Computed values

| formula | symmetry | case | measured | theory | remark | result |
|---|---|---|---|---|---|---|
| Ca3P2O8 | Cmce | - | Ca3P2O8 (phase not stated): formation enthalpy = -4120.8 kJ/mol (single crystal, 298 K) | PBEsol | - | formation energy from the elements -2.87 eV/atom |
| MgCu$_{2}$O$_{3}$ | No. 59 | +4.5% shear strain between [001] and [010] | - | PBEsol | - | mean density of states in a window of roughly ±0.4 eV centred on E$_{F}$ 0.359 states/eV per atom; ΔE vs. the undeformed cell 2.127 meV/atom; τ 1.535 GPa |
| Hf$_{4}$CoNi$_{3}$Si$_{4}$ | No. 25 | - | - | PET-OMat-S (machine-learned potential) | - | formation energy from the elements -0.42 eV/atom |
| PdLi8 | I4/mmm | - | - | PBEsol | - | formation energy from the elements -0.11 eV/atom |
| Pb3O4 | Pbam | +1% biaxial strain in the (001) plane, other dimensions held | - | r²SCAN+rVV10 | - | harmonic average of the effective mass of holes over crystal directions 0.489 m_e; ΔE vs. the undeformed cell 1.115 meV/atom; average in-plane stress (tensile positive) 1.021 GPa |
| C$_{14}$H$_{12}$F$_{12}$I$_{2}$N$_{2}$ | No. 2 | - | - | r2SCAN | doubtful | effective mass of electrons 6.33 m_e |
| HfZrTi2Pd4Cu4Ga4 | I-42m | - | - | PBEsol | - | formation energy from the elements -0.52 eV/atom |
| VPO$_{5}$ | No. 129 | started as P4/nmm | VPO5 (Pnma): volume = 11.87 Å³/atom (diffraction) | LDA+U | - | cell volume per atom 10.7 Å³/atom |
| PbTa$_{2}$O$_{6}$ | No. 123 | - | - | optB88-vdW | - | Hill shear modulus 89.90 GPa; Hill-averaged Young's modulus 236.6 GPa; C11 435.1 GPa; C12 76.59 GPa; C13 132.4 GPa |
| MnCoPd2Ni8 | P-1 | +2.4% biaxial strain in the (001) plane, other dimensions held | - | r2SCAN | - | average nearest-neighbor distance 2.483 Å; distance from Pd to its farthest first-shell neighbor 2.679 Å |
| Rb$_{4}$F$_{3}$Br | No. 47 | - | - | vdW-DF-cx | - | effective mass of electrons 0.45 m_e |
| GaAlBSb$_{3}$ | No. 8 | - | - | SCAN | doubtful: the gap is so narrow that the bands may be inverted | effective mass of electrons 0.20 m_e |